Calculated properties

Compound, Symmetry, Case, Functional, Remark, Result, experimental value
TaWSi₄, "Cmmm, No. 65", under uniaxial strain of -0.75% in the [001] direction, r2SCAN, -, min. optical phonon freq. at Γ (imag. as negative) 148.8 cm^-1, -
K₂HF, "P4/mmm, No. 123", biaxially strained by +1% in the (110) plane, PET-MAD-S 1.6 (machine-learned potential), -, volume 20.4 Å^3/atom, -
Mg₄SSeTe₂, "Cm, No. 8", -, PET-OMAD-S (machine-learned potential), -, volume 28.5 Å^3/atom, -
HfWN₂, "P6̄, No. 174", -, r2SCAN, -, ρ_calc 14.08 g/cm³; mean distance to the closest neighbouring atom 2.092 Å; cell parameter a 5.229 Å; c 5.832 Å; mean first-shell distance at the W site 2.114 Å, -
SrAl₂TiO₆, "I4̄2m, No. 121", -, r2SCAN, -, formation energy -3.13 eV per atom, -
SrSnO₃, "R3̄, No. 148", under uniaxial strain of -1% in the [0001] direction, PBEsol, -, volume 14.6 Å^3/atom, unstrained SrSnO3 (Pnma): volume 13.07 Å³/atom (diffraction)
ZnInPS, "R3m, No. 160", -, PBEsol, without LO-TO splitting, ω_max(Γ) 342 cm^-1, -
Ta₂Nb₃TiC₆, "Pm, No. 6", under uniaxial strain of -3.6% in the [010] direction, PBEsol, -, volume 10.6 Å^3/atom, -